Crystal; Symmetry; Case; Functional; Remark; Result; experiment
Cd2SeSO8; Amm2; -0.8% biaxial strain in the (001) plane; CHGNet 0.3.0+D3(BJ) (machine-learned potential); -; volume per atom 13.7 Å³ per atom; -
Sn2AlLiO6; R3; biaxial ε∥ = +1.2%, (0001) plane; SevenNet-l3i5 (machine-learned potential); -; "strain energy per atom 3.179 meV per atom; ⟨σ∥⟩ (tension positive) 3.834 GPa"; -
W3Re; Immm; +1.5% uniaxial strain along [001]; DFT-PBEsol; without LO-TO splitting; top zone-centre optical mode 207 1/cm; -
rocksalt ZrN; -; -; DFT-r2SCAN; -; volume per atom 12.1 Å³ per atom; volume = 11.99 Å³/atom (diffraction)
NiPtSi3; P3m1; -; DFT-PBE; doubtful: it includes the strain energy of another functional's geometry; formation energy -0.25 eV per atom; -
LuYTa2O8; C2; on the lattice of LaYTa2O8; DFT-PBEsol; -; electron band mass 1.23 m0; -
In6P5As; C222; -; DFT-PBE; doubtful: the gap is so narrow that the bands may be inverted; electron band mass 0.02 m0; -
ordered Hg0.5Mg0.5Se; P3m1; at p = 1 GPa; PBE0; -; theoretical smallest valence-to-conduction band gap at the same k-point 1.797 eV; -